Simulation summary

r²SCAN predicts that LiAgSO$_{4}$ (space group I$\bar{4}$) (remark: without LO-TO splitting) has a highest zone-center phonon frequency of 1091 cm-1.

GGA-PBEsol predicts that Al2PNbO8 (space group Cmmm) has a lowest optical phonon at the zone centre (negative if imaginary) of -197.8 cm⁻¹.

r²SCAN predicts that ZrV$_{2}$Nb$_{3}$ intermetallic (space group Imm2) has a mean distance from Zr to its 8 nearest neighbours of 2.910 Å.

r²SCAN predicts that titanium tantalum carbide (Ti$_{2}$Ta$_{2}$C$_{3}$) (space group C2/m) (cell parameters taken from Cr$_{2}$Ta$_{2}$C$_{3}$) has a density of states within about 0.2 eV of the Fermi level of 0.192 states/eV per atom.

HSE03 predicts that Sn$_{2}$Ge$_{4}$SiC (space group Fmm2) has a lowest optical phonon at the zone centre (negative if imaginary) of 82.39 cm⁻¹.

SevenNet-l3i5 (machine-learned potential) predicts that La2O2Te (space group P-3m1) has an elastic constant C44 of 37.33 GPa, a Poisson's ratio (Hill average) of 0.288, a longitudinal speed of sound in a polycrystal of 4.203 km/s, a transverse speed of sound in a polycrystal of 2.293 km/s and an elastic Debye temperature of 268.4 K.

r²SCAN gives lead aluminum zirconium oxide (PbAl$_{2}$ZrO$_{6}$) (space group P$\bar{3}$m1) a mean electron effective mass of 1.56 m_e.

HSE12s gives LuIr intermetallic (space group P6$_{3}$/mmc) (uniaxially strained by +2.4% along [0001]) a computed band gap of 0.00 eV.

GGA-PBEsol gives Cd$_{3}$Ga$_{3}$Sb$_{3}$SeS$_{2}$ (space group Cm) (remark: doubtful: it relaxed to a cell whose proportions differ from the given one's by over 8%) a bulk modulus of 54 GPa.

PBE0-1/3 gives Sn$_{3}$Si$_{2}$Ge (space group Imm2) ((001) in-plane biaxial strain of -0.5%) a volume of 26.9 Å³/atom.

HISS gives Na2HgSiS4 (space group I-42m) (on the lattice of Na2HgSiSe4) (remark: without LO-TO splitting) a highest zone-center phonon frequency of 495 cm-1.

LAK predicts that Nb3Mo5 (space group P4mm) (remark: doubtful) has a density of states within about 0.2 eV of the Fermi level of 0.492 states/eV per atom.

rVV10 gives bismuth indium telluride (BiIn$_{3}$Te$_{6}$) (space group R3m) (remark: without LO-TO splitting) a highest zone-center phonon frequency of 139 cm-1.

PET-OMat-S (machine-learned potential) gives Sc$_{2}$Au$_{3}$Ag intermetallic (space group P4mm) a formation energy of -0.72 eV/atom.

PET-OMat-S (machine-learned potential) gives Ca$_{2}$RuGa$_{3}$ intermetallic (space group R$\bar{3}$m) an elastic constant C44 of 45.00 GPa, a Poisson's ratio (Hill average) of 0.271, a longitudinal speed of sound in a polycrystal of 4.695 km/s, a transverse speed of sound in a polycrystal of 2.633 km/s and an elastic Debye temperature of 324.4 K.

MS-B86bl gives molybdenum tungsten nitride (MoWN) (space group Pmmn) a volume of 12.0 Å³/atom.

r²SCAN predicts that copper aluminum chloride (CuAlCl$_{4}$) (space group C2) has a volume of 24.9 Å³/atom. In the lab, CuAlCl4 (Pna21) shows a volume of 25.06 Å³/atom (293 K, diffraction).

GGA-PBEsol predicts that Co$_{5}$Al$_{2}$In intermetallic (space group I4/mmm) has a density of states within about 0.4 eV of the Fermi level of 0.976 states/eV per atom, a spin polarisation near the Fermi level of -40.36 %, a shear modulus (Hill average) of 66.85 GPa, a Young's modulus (Hill average) of 178.3 GPa, a highest zone-centre vibration of the computed cell of 358.6 cm⁻¹ and a largest spin moment on one atom of 1.813 μB.

HSE gives Rb2InBiI6 (space group R-3) a computed band gap of 1.46 eV.

GGA-PBEsol predicts that potassium thallium vanadium selenide (K$_{2}$TlVSe$_{4}$) (space group I$\bar{4}$2m) (under uniaxial strain of +2% in the [001] direction, other dimensions fixed) (remark: without LO-TO splitting) has a highest zone-center phonon frequency of 370 cm-1.

HSE gives Zr$_{2}$RhZn intermetallic (space group Fm$\bar{3}$m) a density of states within about 0.2 eV of the Fermi level of 0.780 states/eV per atom, a mean Fermi velocity of 4.063 10⁵ m/s, a shear modulus (Hill average) of 15.37 GPa, a Young's modulus (Hill average) of 44.50 GPa, an elastic constant C11 of 184.8 GPa and an elastic constant C12 of 120.0 GPa.

BLYP predicts that SiGe (space group R3) (at p = 7.5 GPa) has a volume of 19.5 Å³/atom.

r²SCAN predicts that FeB (space group Cmcm) (+4.5% shear strain between [100] and [001]) has a mean distance to the nearest neighbour of 1.938 Å, a shortest distance from Fe to its first shell of neighbours of 2.103 Å and a longest distance from Fe to its first shell of neighbours of 2.192 Å.

r²SCAN gives potassium rubidium bismuth fluoride (K$_{2}$RbBiF$_{6}$) (space group R3) ((11$\bar{2}$0) in-plane biaxial strain of +2%) a lattice constant c of 16.52 Å, a density of 3.839 g/cm³, a mean distance to the nearest neighbour of 2.386 Å, a shortest distance from K to its first shell of neighbours of 2.612 Å, a longest distance from K to its first shell of neighbours of 2.745 Å and a strain normal to the (11-20) plane of -2.011 %.